Computed values

HSE06 predicts that CdHgMg₂Te₄ (I4̄) (-1.5% biaxial strain parallel to (001)) has an a-axis lattice constant of 6.403 Å, a unit cell dimension c of 13.31 Å, a density of 5.307 g/cm^3, a nearest-neighbor distance averaged over all atoms of 2.797 Å, a d_min(Mg–first shell) of 2.783 Å and a longest Mg bond length in the first coordination shell of 2.784 Å.

HSE06 gives Al₂AsIn₄P₅ (P3m1) an a-axis lattice constant of 4.090 Å, a unit cell dimension c of 20.10 Å, a density of 4.237 g/cm^3, a nearest-neighbor distance averaged over all atoms of 2.475 Å, a d_min(In–first shell) of 2.526 Å and a longest In bond length in the first coordination shell of 2.569 Å.

r2SCAN gives AlPd₈ (I4/mmm) an a-axis lattice constant of 8.280 Å, a unit cell dimension c of 3.874 Å, a density of 10.98 g/cm^3, a nearest-neighbor distance averaged over all atoms of 2.718 Å, a d_min(Pd–first shell) of 2.705 Å and a longest Pd bond length in the first coordination shell of 2.820 Å.

r2SCAN predicts that TaPtSi (Pnma) has an a-axis lattice constant of 6.442 Å, a b-axis lattice constant of 3.804 Å, a unit cell dimension c of 7.399 Å, a density of 14.80 g/cm^3, a nearest-neighbor distance averaged over all atoms of 2.472 Å and a minimum distance from Pt to any other atom of 2.382 Å. Experimentally, it has a = 6.399, b = 3.815, c = 7.367 Å (powder XRD, on the paper's own axes).

HSE06 predicts that Pb2STe (P-1) has an a-axis lattice constant of 4.401 Å, a b-axis lattice constant of 7.603 Å, a unit cell dimension c of 7.675 Å, a density of 7.860 g/cm^3 and a nearest-neighbor distance averaged over all atoms of 3.051 Å.

r2SCAN predicts that TiCrP (P-62m) has an a-axis lattice constant of 6.378 Å, a unit cell dimension c of 3.227 Å, a density of 5.734 g/cm^3, a nearest-neighbor distance averaged over all atoms of 2.395 Å, a d_min(Cr–first shell) of 2.286 Å and a longest Cr bond length in the first coordination shell of 2.806 Å. In the lab, it shows a = 6.4, c = 3.29 Å (diffraction).

r2SCAN+D3(BJ) predicts that TaSe2 (P-6m2) (+1.5% biaxial strain in the (0001) plane) has an a-axis lattice constant of 3.503 Å, a unit cell dimension c of 25.56 Å, a density of 8.286 g/cm^3, a nearest-neighbor distance averaged over all atoms of 2.606 Å, a d_min(Se–first shell) of 2.604 Å and a longest Se bond length in the first coordination shell of 2.608 Å. When unstrained TaSe2 (4H(a), P-6m2) is measured, a = 3.43, c = 25.55 Å. When unstrained TaSe2 (4Ha, P-6m2) is measured, the density is 8.665 g/cm³.

PBEsol gives hexagonal tricobalt nitride an a-axis lattice constant of 4.465 Å, a unit cell dimension c of 4.273 Å, a density of 8.587 g/cm^3, a nearest-neighbor distance averaged over all atoms of 1.847 Å, a d_min(Co–first shell) of 1.847 Å and a longest Co bond length in the first coordination shell of 1.847 Å. Experiment gives Co3N (hexagonal close-packed) a density of 7.92 g/cm³.